First-principles data

Ti2WMn3 [P4/mmm] by MACE-MPA-0 (machine-learned potential) (remark: without LO-TO splitting) → highest zone-center phonon frequency 295 cm⁻¹
InAlO3 [R3c, #161], (10-10) biaxial strain, ε = -1% by r2SCAN → lattice constant c 13.20 Å, density 6.279 g/cm³, mean distance to the nearest neighbour 1.920 Å, shortest distance from In to its first shell of neighbours 2.090 Å, longest distance from In to its first shell of neighbours 2.292 Å, strain normal to the (10-10) plane 0.675 %
PdNi12Ag3 [P4/mmm, #123] by PBEsol → volume 11.8 Å³ per atom
TiMn2B4 [Immm, #71] by r2SCAN → density of states within about 0.2 eV of the Fermi level 0.268 states/eV per atom, spin polarisation near the Fermi level -2.27 %, largest spin moment on one atom 2.517 μB
InCrFBrCl [Pmm2, #25], spin-restricted by SOGGA → density of states within about 0.2 eV of the Fermi level 1.786 states/eV per atom
TlInF2 [Amm2, #38] by LDA → formation energy -1.73 eV per atom
MnCo2Pb [Fm-3m], +0.75% uniaxial strain along [001] by LDA → density of states within about 0.2 eV of the Fermi level 0.375 states/eV per atom, mean Fermi velocity 5.082 10⁵ m/s, spin polarisation near the Fermi level 64.43 %, largest spin moment on one atom 3.065 μB
In2Ga2P3As [Pm, #6], (001) biaxial strain, ε = +0.75% by LDA (remark: doubtful: the gap is so narrow that the bands may be crossed or inverted) → computed band gap 0.12 eV
ordered Nb3In0.25Al0.75 [Pmmm, #47], under uniaxial strain of +0.75% in the [010] direction by r2SCAN → longest distance from Nb to its first shell of neighbours 3.258 Å, mean transverse strain -0.219 %
InZrSc5Sn [Amm2, #38] by MACE-MPA-0 (machine-learned potential) (remark: without LO-TO splitting) → highest zone-center phonon frequency 226 cm⁻¹
CuHg2GaSe4 [Cm, #8] by LDA (remark: doubtful: it includes the strain energy of another functional's geometry) → formation energy -0.24 eV per atom
Se [R-3, #148], pressure: 1.5 GPa by r²SCAN+D3(BJ) → mean electron effective mass 0.33 electron masses
Cs2AgBr7 [I4/mmm, #139], constrained to the Rb2AgBr7 lattice by MS1 → mean electron effective mass 0.37 electron masses
Hf5Cr2N3 [R-3m, #166] by PET-OMat-S (machine-learned potential) → bulk modulus 152 GPa
tetragonal beta-Bi2O3, under uniaxial strain of -0.5% in the [110] direction by HSE06 → volume 17.6 Å³ per atom [expt.: unstrained Bi2O3 (P-421c): volume = 16.91 Å³/atom (diffraction)]
In2Zr2Se3S3 [Pm, #6] by MACE-MPA-0 (machine-learned potential) (remark: without LO-TO splitting) → highest zone-center phonon frequency 257 cm⁻¹
W2MoRh [R-3m, #166] by r2SCAN → density 15.20 g/cm³, mean distance to the nearest neighbour 2.750 Å, lattice constant a 2.755 Å, lattice constant c 28.25 Å, mean distance from the Rh site to its 12 nearest neighbours 2.752 Å
Sr2ZrNbO6 [I4/m, #87] by PBEsol (remark: without LO-TO splitting) → highest zone-center phonon frequency 768 cm⁻¹
Bi2Sb4O8BrCl [I4/mmm], on the lattice of In2Sb4O8BrCl by TASK → computed smallest direct gap 2.715 eV
Cu2HfP2 [P-3m1], -1.5% biaxial strain in the (0001) plane by PBEsol → density of states within about 0.2 eV of the Fermi level 0.140 states/eV per atom, energy relative to the unstrained cell 5.958 meV/atom, mean in-plane stress, positive in tension -4.348 GPa
Li3BiO4 [I-42m, #121] by RPA@r²SCAN (remark: doubtful: it includes the strain energy of another functional's geometry) → formation energy -1.66 eV per atom
AgSbTe2 [Cmmm, #65], constrained to the AuSbTe2 lattice by PBEsol (remark: doubtful) → mean Fermi velocity 8.134 10⁵ m/s
Ti2Ni3Cu3 [R32, #155] by EAM (force field) → bulk modulus 106 GPa
Hf2Nb2C3 [C2/m] by SCAN (remark: doubtful: it includes the strain energy of another functional's geometry) → formation energy -0.88 eV per atom